formula  space group  system  method  remark  result  experimental value
MnCoPt3Pd3  P-4m2, #115  -  PET-OMat-S (machine-learned potential)  -  volume 14.8 Å³ per atom  -
TiMoN2  Cc  -  PET-OMat-S (machine-learned potential)  -  lowest optical phonon at the zone centre (negative if imaginary) 108.3 cm⁻¹  -
ordered Mg0.5Zn0.5S  R3m, #160  -  GGA-PBEsol  without LO-TO splitting  top optical phonon 362 cm⁻¹  -
Ni3Fe  Fm-3m  -  MEAM (force field)  -  energy relative to the R-3m structure 75.81 meV/atom  -
delta-molybdenum mononitride  P6_3mc, #186  -1% axial strain in the [0001] direction  GGA-PBE  -  lattice constant a 5.757 Å; lattice constant c 5.609 Å; density 9.074 g/cm³; mean distance to the nearest neighbour 2.143 Å; shortest distance from Mo to its first shell of neighbours 2.131 Å; longest distance from Mo to its first shell of neighbours 2.216 Å  unstrained MoN (hexagonal, P63mc): a = 5.725, c = 5.608 Å (superstructure cell with doubled axes); unstrained MoN (phase not stated): density = 9180 kg/m³
B2 AgLa  -  -  PET-OMat-S (machine-learned potential)  -  volume 28.2 Å³ per atom  volume = 26.58 Å³/atom (diffraction)
PtPdGeSi  Pm  at 7.5 GPa  GGA-PBEsol  -  lattice constant a 5.616 Å; lattice constant b 3.517 Å; lattice constant c 5.981 Å; density 11.31 g/cm³; mean distance to the nearest neighbour 2.441 Å; mean distance from the Pd site to its 10 nearest neighbours 2.655 Å  -
Ga2AlAs3  P3m1, #156  -  GFN1-xTB (tight binding)  -  lowest optical phonon at the zone centre (negative if imaginary) 43.17 cm⁻¹  -
rocksalt silver chloride  -  (001)-plane biaxial strain: -0.5%  PBEsol+D3(BJ)  -  volume 19.6 Å³ per atom  unstrained AgCl (Fm-3m): volume = 21.33 Å³/atom (diffraction)
HfSi4Ge5  Cm, #8  -  TPSS  doubtful: it includes the strain energy of another functional's geometry  energy of formation 0.18 eV per atom  -
manganese bismuth (MnBi)  P6_3/mmc, #194  -  GGA-PBE  -  density of states within about 0.2 eV of the Fermi level 0.485 states/eV per atom; mean Fermi velocity 5.123 10⁵ m/s; spin polarisation near the Fermi level -7.63 %; largest spin moment on one atom 3.689 μB  ordered moment = 3.9 μB (for Mn, at 5 K, by neutron diffraction, on a single crystal)
ordered InTe0.5Se0.5  P6_3mc, #186  -  HSE06@PBE  -  calculated band gap 0.67 eV  -
PbMg2SSe2  P-3m1, #164  -  GGA-PBE  -  mean electron mass 0.33 electron masses  -
BST50 (BaSrTi2O6)  I4mm, #107  +1% axial strain in the [100] direction  GGA-PBE  doubtful  hole mass (harmonic mean over directions) 1.167 m_e  -
ReAsF  P-6m2, #187  at 1 GPa  rev-vdW-DF2  -  volume 14.7 Å³ per atom  -
ordered AlAs0.5Sb0.5  P-4m2, #115  -  MACE-MPA-0 (machine-learned potential)  -  shear modulus (Hill average) 28.29 GPa; Young's modulus (Hill average) 73.39 GPa; elastic constant C11 102.1 GPa; elastic constant C12 27.54 GPa; elastic constant C13 48.91 GPa; elastic constant C33 88.26 GPa  -
In3P2As  P3m1  -1.5% biaxial strain in the (0001) plane  GFN1-xTB (tight binding)  -  volume 26.6 Å³ per atom  -
rhenium (Re)  P6_3/mmc, #194  +3% uniaxial deformation along [0001], cell otherwise fixed  PET-MAD-S 1.6 (machine-learned potential)  -  lowest optical phonon at the zone centre (negative if imaginary) 76.50 cm⁻¹  -
cubic pyrochlore calcium pyrotantalate  -  (111)-plane biaxial strain: -0.75%  CHGNet 0.3.0 (machine-learned potential)  -  energy relative to the unstrained cell 1.318 meV/atom; mean in-plane stress, positive in tension -2.134 GPa  -
ordered GeS0.25Te0.75  Pm, #6  -  GGA-PBE  doubtful: it includes the strain energy of another functional's geometry  energy of formation -0.11 eV per atom  -
InBN2  Cm, #8  -  r2SCAN0  -  calculated band gap 2.90 eV  -
WMoS2Se2  P-6m2, #187  (0001)-plane biaxial strain: +1.5%  GFN1-xTB (tight binding)  doubtful: it relaxed to a cell whose proportions differ from the given one's by over 8%  energy relative to the unstrained cell 4.816 meV/atom; mean in-plane stress, positive in tension 2.761 GPa  -
Sn2Si4C3Ge3  P3m1, #156  -  rev-vdW-DF2  -  volume 17.5 Å³ per atom  -
CsCl-type HgMn  Pm-3m  -  r²SCAN  -  energy of formation 0.03 eV per atom  formation enthalpy = -1 kcal/mol
Mo3ReS8  Pmm2, #25  +1% uniaxial deformation along [100], cell otherwise fixed  PBE+D3(BJ)  -  density of states within about 0.4 eV of the Fermi level 0.251 states/eV per atom; energy relative to the unstrained cell 0.845 meV/atom; uniaxial stress, positive in tension 1.808 GPa  -
NaSbMn2O6  P4mm, #99  -  PBE+U  -  net moment 0.60 μB per atom  -
Fe5Co3Pt2  R-3m, #166  -  r²SCAN  -  net moment 2.23 μB per atom  -
HfVSe4  P2/m, #10  (100)-plane biaxial strain: +1.5%  GGA-PBEsol  -  largest spin moment on one atom 1.588 μB  -
Bi3Ge  Cm, #8  -  PET-OMat-S (machine-learned potential)  -  volume 32.4 Å³ per atom  -
IrPt2PdSi4  Pm  +3% uniaxial strain along [001], other dimensions held  MACE-MPA-0 (machine-learned potential)  -  energy relative to the unstrained cell 11.60 meV/atom; uniaxial stress, positive in tension 7.960 GPa  -
CoCu3  Pmmm, #47  (001)-plane biaxial strain: +3%  MEAM (force field)  -  volume 12.2 Å³ per atom  -
Sr2HfRuO6  P4/mbm, #127  -  GGA-PBE  -  net moment 0.20 μB per atom  -